Calculated properties

crystal, space group, case, functional, result, measured
Th2AlH4, I4/mcm, -, r2SCAN, unsigned volumetric swelling due to its hydrogen content 12.2 %, -
GeTe, No. 36, -, r²SCAN+rVV10, heat of formation 0.0 eV atom⁻¹, "GeTe (R3m): formation enthalpy -32.64 kJ/mol, or -0.16912 eV/atom (298 K)"
rock salt AgF, No. 225, -, r2SCAN, calculated density 7.07 g/cm³; formation energy ΔEcp relative to the most competing phases 9 meV per atom; cohesion energy 3.01 eV atom⁻¹, "density 7.076 g/cm³ (rock salt (B1)), cohesive energy 2.96 eV per atom (heats of formation)"
Al3Ni4Li3O10, No. 6, -, r²SCAN+U, calculated density 4.77 g/cm³; formation energy ΔEcp relative to the most competing phases 48 meV per atom, -
NbBe12, I4/mmm, -, the RPA on formation and cohesion (on PBE's orbitals), cohesive energy in the random-phase approximation 3.61 eV atom⁻¹; RPA formation energy -0.15 eV atom⁻¹, formation enthalpy -125.52 kJ/mol (298.15 K)
eta-Mn3N2, No. 139, transition: Néel, "PBE linear response, mean field", mean-field Néel temperature T_N from linear-response theory 1361 K, -
LiKS, No. 129, -, r2SCAN, heat of formation -1.4 eV atom⁻¹, -
SnMgSr, No. 62, -, HSE06, mean atomic volume 30 A^3/atom, volume 29.35 Å³/atom (diffraction)
Zn3Te2I2, Fmm2, -, HSE06, computed VBM–CBM gap 2.5 eV, -
TlMgCl3, Pnma, -, r²SCAN+rVV10, mean atomic volume 24 A^3/atom, -
FePdF5, P-1, transition: Curie, r²SCAN+U linear response, linear-response mean-field estimate of the Curie point 474 K; paramagnetic Curie temperature θp from linear-response theory -312 K; magnon bandwidth from linear-response theory 139 meV, -
SbAs3S6, No. 1, -, HSE06, computed min. direct gap 2.81 eV, -
NaCuC2N2, No. 156, -, HSE06, computed min. direct gap 3.79 eV, -
Zn8Ni9La2, No. 166, -, r2SCAN, heat of formation -0.2 eV atom⁻¹, -
Cs5Pt4Tl, I-4, -, PBE, computed VBM–CBM gap 0.1 eV, -
Pt3Te2Se4, C2/m, -, optB86b-vdW, calculated density 9.61 g/cm³; formation energy ΔEcp relative to the most competing phases 18 meV per atom; N(EF) 0.36 per eV per atom, -
Pb2TiTcO6, Pma2, -, r2SCAN, mean atomic volume 13 A^3/atom, -
MnK2TeO6, No. 187, -, r²SCAN+U, heat of formation -1.7 eV atom⁻¹, -
CrCuO4, No. 63, -, r²SCANh, heat of formation -1.4 eV atom⁻¹, -
Th3SiC, No. 63, -, r2SCAN, mean atomic volume 24 A^3/atom, -
Pt6CuLiO8, No. 25, no spin, r2SCAN, mean atomic volume 11 A^3/atom, -
Co2NiO6, No. 12, -, r²SCAN+U, heat of formation -0.8 eV atom⁻¹, -
Sc2Ac2SrO7, No. 139, -, r2SCAN, mean atomic volume 15 A^3/atom, -
SnHfO4, No. 13, -, "an optimally tuned hybrid (PBE-based, with a spin-orbit correction)", computed lowest direct band gap minus fundamental band gap from the optimally tuned hybrid 0.04 eV, -